{"formula": "InAlPAs", "sg": "Pmm2", "case": "at 6 GPa", "xc": "GGA-PBEsol", "a-axis length [Å]": 3.973, "b-axis lattice constant [Å]": 4.001, "cell length c [Å]": 5.618, "theoretical density [g/cc]": 4.605, "mean nearest-neighbour distance [Å]": 2.391, "shortest P–X distance (X in the first shell) [Å]": 2.340}
{"formula": "Hf3S3Se2Te", "sg": "P3m1", "xc": "r2SCAN+D3(BJ)", "a-axis length [Å]": 3.712, "cell length c [Å]": 18.46, "theoretical density [g/cc]": 6.915, "mean nearest-neighbour distance [Å]": 2.615}
{"formula": "Co2Ag2Cu3", "sg": "R3m", "case": "at 3 GPa", "xc": "GGA-PBEsol", "a-axis length [Å]": 2.611, "cell length c [Å]": 44.58, "theoretical density [g/cc]": 9.923, "mean nearest-neighbour distance [Å]": 2.534, "shortest Co–X distance (X in the first shell) [Å]": 2.473, "distance from cobalt to the furthest atom in its first coordination sphere [Å]": 2.697}
{"formula": "Al3AgTi", "sg": "P3m1", "case": "pressurized to 15 GPa", "xc": "r²SCAN", "a-axis length [Å]": 4.156, "cell length c [Å]": 5.334, "theoretical density [g/cc]": 4.927, "mean nearest-neighbour distance [Å]": 2.525, "shortest Al–X distance (X in the first shell) [Å]": 2.475, "distance from aluminum to the furthest atom in its first coordination sphere [Å]": 2.981}
{"formula": "Na3AlF6", "sg": "I4/mmm", "case": "at 10 GPa", "lab value": "Na3AlF6 (cryolite, P21/c) at ambient pressure: density = 3 g/cm³ (specific gravity, rounded)", "xc": "HSE", "a-axis length [Å]": 5.684, "cell length c [Å]": 7.600, "theoretical density [g/cc]": 2.840, "mean nearest-neighbour distance [Å]": 1.867, "shortest Na–X distance (X in the first shell) [Å]": 1.987, "distance from sodium to the furthest atom in its first coordination sphere [Å]": 2.200}
{"formula": "LuSb2O4Cl", "sg": "P4/mmm", "xc": "r²SCAN", "a-axis length [Å]": 3.743, "cell length c [Å]": 8.742, "theoretical density [g/cc]": 7.021, "mean nearest-neighbour distance [Å]": 2.312}
{"formula": "MnAl6", "sg": "Cmcm", "lab value": "a = 7.552, b = 6.498, c = 8.87 Å (on the paper's own axes), density = 3.307 g/cm³ (X-ray)", "xc": "r²SCAN", "a-axis length [Å]": 7.483, "b-axis lattice constant [Å]": 6.404, "cell length c [Å]": 8.732, "theoretical density [g/cc]": 3.442, "mean nearest-neighbour distance [Å]": 2.482, "shortest Mn–X distance (X in the first shell) [Å]": 2.414}
{"formula": "SnPt4S10", "sg": "C2/m", "case": "at 3 GPa", "xc": "r2SCAN+D3(BJ)", "a-axis length [Å]": 20.86, "b-axis lattice constant [Å]": 3.562, "cell length c [Å]": 7.920, "theoretical density [g/cc]": 7.421, "mean nearest-neighbour distance [Å]": 2.390}
{"formula": "Ag2Mg3P2S", "sg": "P4/mmm", "case": "pressurized to 4 GPa", "xc": "r²SCAN", "a-axis length [Å]": 3.823, "cell length c [Å]": 9.388, "theoretical density [g/cc]": 4.632, "mean nearest-neighbour distance [Å]": 2.596, "shortest Ag–X distance (X in the first shell) [Å]": 2.703, "distance from silver to the furthest atom in its first coordination sphere [Å]": 2.975}
{"formula": "Ni9Fe2As", "sg": "P4/mmm", "case": "pressurized to 7.5 GPa", "xc": "GGA-PBEsol", "a-axis length [Å]": 3.470, "cell length c [Å]": 10.40, "theoretical density [g/cc]": 9.478, "mean nearest-neighbour distance [Å]": 2.436, "shortest Ni–X distance (X in the first shell) [Å]": 2.432, "distance from nickel to the furthest atom in its first coordination sphere [Å]": 2.483}
{"formula": "Sn5S2Se2Te", "sg": "R3m", "xc": "GGA-PBEsol", "a-axis length [Å]": 4.201, "cell length c [Å]": 51.21, "theoretical density [g/cc]": 6.004, "mean nearest-neighbour distance [Å]": 2.941, "shortest Sn–X distance (X in the first shell) [Å]": 2.887, "distance from tin to the furthest atom in its first coordination sphere [Å]": 3.117}
{"formula": "ReLaRb2N4", "sg": "I-4", "case": "pressurized to 1 GPa", "xc": "HSE", "a-axis length [Å]": 6.286, "cell length c [Å]": 8.608, "theoretical density [g/cc]": 5.391, "mean nearest-neighbour distance [Å]": 2.182, "ΔV/V_0 [%]": -2.653}
{"formula": "Sr3PSb", "sg": "Pmmn", "xc": "HSE", "a-axis length [Å]": 4.727, "b-axis lattice constant [Å]": 7.545, "cell length c [Å]": 9.644, "theoretical density [g/cc]": 4.013, "mean nearest-neighbour distance [Å]": 3.126}
{"formula": "ε-dititanium nitride", "sg": "P42/mnm", "lab value": "a = 4.946, c = 3.03 Å (β, TiO2 type), density = 4.913 g/cm³ (X-ray density)", "xc": "r²SCAN", "a-axis length [Å]": 4.943, "cell length c [Å]": 3.027, "theoretical density [g/cc]": 4.927, "mean nearest-neighbour distance [Å]": 2.075, "shortest Ti–X distance (X in the first shell) [Å]": 2.075, "distance from titanium to the furthest atom in its first coordination sphere [Å]": 2.076}
{"formula": "Zn3NiGd2", "sg": "Pmm2", "case": "-0.75% axial strain in the [010] direction", "xc": "GGA-PBEsol", "a-axis length [Å]": 3.485, "b-axis lattice constant [Å]": 4.310, "cell length c [Å]": 7.531, "theoretical density [g/cc]": 8.357, "mean nearest-neighbour distance [Å]": 2.636, "shortest Ni–X distance (X in the first shell) [Å]": 2.489}
{"formula": "Mo3WSe8", "sg": "P-6m2", "case": "(0001) plane strained biaxially by -2%", "xc": "HSE06+D3", "a-axis length [Å]": 3.198, "cell length c [Å]": 26.41, "theoretical density [g/cc]": 7.831, "mean nearest-neighbour distance [Å]": 2.496, "shortest Mo–X distance (X in the first shell) [Å]": 2.493, "distance from molybdenum to the furthest atom in its first coordination sphere [Å]": 2.494}
{"formula": "Ti6O", "sg": "P-31m", "case": "+1% axial strain in the [0001] direction", "lab value": "unstrained Ti6O (P-31m): a = 5.13, c = 4.74 Å (diffraction)", "xc": "r²SCAN", "a-axis length [Å]": 5.092, "cell length c [Å]": 4.774, "theoretical density [g/cc]": 4.696, "mean nearest-neighbour distance [Å]": 2.092, "shortest Ti–X distance (X in the first shell) [Å]": 2.092, "distance from titanium to the furthest atom in its first coordination sphere [Å]": 2.092}
{"formula": "AgCu4Ir", "sg": "P3m1", "case": "+3% axial strain in the [11-20] direction", "xc": "r²SCAN", "a-axis length [Å]": 2.642, "cell length c [Å]": 12.83, "theoretical density [g/cc]": 11.62, "mean nearest-neighbour distance [Å]": 2.549, "shortest Ir–X distance (X in the first shell) [Å]": 2.625, "distance from iridium to the furthest atom in its first coordination sphere [Å]": 2.924}
{"formula": "Ir2PtNi", "sg": "P4/mmm", "xc": "r²SCAN", "a-axis length [Å]": 2.720, "cell length c [Å]": 7.322, "theoretical density [g/cc]": 19.56, "mean nearest-neighbour distance [Å]": 2.595}
{"formula": "AgIn2Sb", "sg": "Amm2", "xc": "GGA-PBEsol", "a-axis length [Å]": 4.558, "b-axis lattice constant [Å]": 5.357, "cell length c [Å]": 8.957, "theoretical density [g/cc]": 6.975, "mean nearest-neighbour distance [Å]": 2.785}
{"formula": "HgIr7", "sg": "Fm-3m", "case": "(111) plane strained biaxially by -1.5%", "xc": "r²SCAN", "a-axis length [Å]": 7.770, "theoretical density [g/cc]": 21.91, "mean nearest-neighbour distance [Å]": 2.723, "shortest Hg–X distance (X in the first shell) [Å]": 2.723, "distance from mercury to the furthest atom in its first coordination sphere [Å]": 2.770, "ε_⊥ (normal to the (111) plane) [%]": 1.051}
{"formula": "GaIn5P3As3", "sg": "Cm", "xc": "r²SCAN", "a-axis length [Å]": 18.31, "b-axis lattice constant [Å]": 4.193, "cell length c [Å]": 8.375, "theoretical density [g/cc]": 5.101, "mean nearest-neighbour distance [Å]": 2.520, "conventional unit cell angle β [degrees]": 103.2}
{"formula": "Mg5CaAs4", "sg": "P-3m1", "xc": "r²SCAN", "a-axis length [Å]": 4.301, "cell length c [Å]": 13.85, "theoretical density [g/cc]": 3.452, "mean nearest-neighbour distance [Å]": 2.694}
{"formula": "Ta5V3", "sg": "P4/mmm", "case": "(001) plane strained biaxially by -1%", "xc": "r²SCAN", "a-axis length [Å]": 3.155, "cell length c [Å]": 13.03, "theoretical density [g/cc]": 13.55, "mean nearest-neighbour distance [Å]": 2.719, "shortest V–X distance (X in the first shell) [Å]": 2.710, "distance from vanadium to the furthest atom in its first coordination sphere [Å]": 2.744}
{"formula": "LiO2Br", "sg": "P42/ncm", "case": "(001) plane strained biaxially by +2.4%", "xc": "HSE06+D3", "a-axis length [Å]": 4.954, "theoretical density [g/cc]": 3.399, "mean nearest-neighbour distance [Å]": 1.795, "shortest Li–X distance (X in the first shell) [Å]": 1.990, "distance from lithium to the furthest atom in its first coordination sphere [Å]": 1.990}
{"formula": "MnAl2Ga", "sg": "P63/mmc", "case": "spins 90° spiral", "xc": "GGA-PBEsol", "a-axis length [Å]": 4.115, "cell length c [Å]": 7.914, "theoretical density [g/cc]": 5.111, "mean nearest-neighbour distance [Å]": 2.477}
{"formula": "C3H3BrN2S3", "sg": "P21/m", "xc": "r2SCAN+D3(BJ)", "a-axis length [Å]": 7.030, "b-axis lattice constant [Å]": 6.806, "cell length c [Å]": 8.292, "theoretical density [g/cc]": 2.066, "mean nearest-neighbour distance [Å]": 1.380, "conventional unit cell angle β [degrees]": 99.87}
{"formula": "NbWS3Se", "sg": "R3m", "xc": "rev-vdW-DF2", "a-axis length [Å]": 3.275, "cell length c [Å]": 36.90, "theoretical density [g/cc]": 6.567, "mean nearest-neighbour distance [Å]": 2.467}
{"formula": "Pt3Fe2Mo", "sg": "P4/mmm", "case": "(001) plane strained biaxially by -2.4%", "xc": "GGA-PBEsol", "a-axis length [Å]": 2.637, "cell length c [Å]": 11.70, "theoretical density [g/cc]": 16.19, "mean nearest-neighbour distance [Å]": 2.637, "shortest Fe–X distance (X in the first shell) [Å]": 2.637, "distance from iron to the furthest atom in its first coordination sphere [Å]": 2.681}
{"formula": "Bi2LaAlO6", "sg": "R3", "xc": "HSE", "a-axis length [Å]": 5.863, "cell length c [Å]": 14.58, "theoretical density [g/cc]": 7.803, "mean nearest-neighbour distance [Å]": 2.057}
{"formula": "niobium(IV) sulfide (NbS2)", "sg": "P-6m2", "case": "pressurized to 3 GPa", "lab value": "NbS2 (P-6m2): a = 3.29 Å (film, 1 layer, 30 K, LEED); NbS2 (phase not stated) at ambient pressure: density = 4.4 g/cm³", "xc": "r2SCAN+D3(BJ)", "a-axis length [Å]": 3.295, "cell length c [Å]": 6.247, "theoretical density [g/cc]": 4.438, "mean nearest-neighbour distance [Å]": 2.455, "shortest S–X distance (X in the first shell) [Å]": 2.455, "distance from sulfur to the furthest atom in its first coordination sphere [Å]": 2.455}
{"formula": "Pb2SnTeO4Br2", "sg": "Amm2", "xc": "HSE", "a-axis length [Å]": 5.545, "b-axis lattice constant [Å]": 5.673, "cell length c [Å]": 13.01, "theoretical density [g/cc]": 7.178, "mean nearest-neighbour distance [Å]": 2.376, "shortest Te–X distance (X in the first shell) [Å]": 1.993}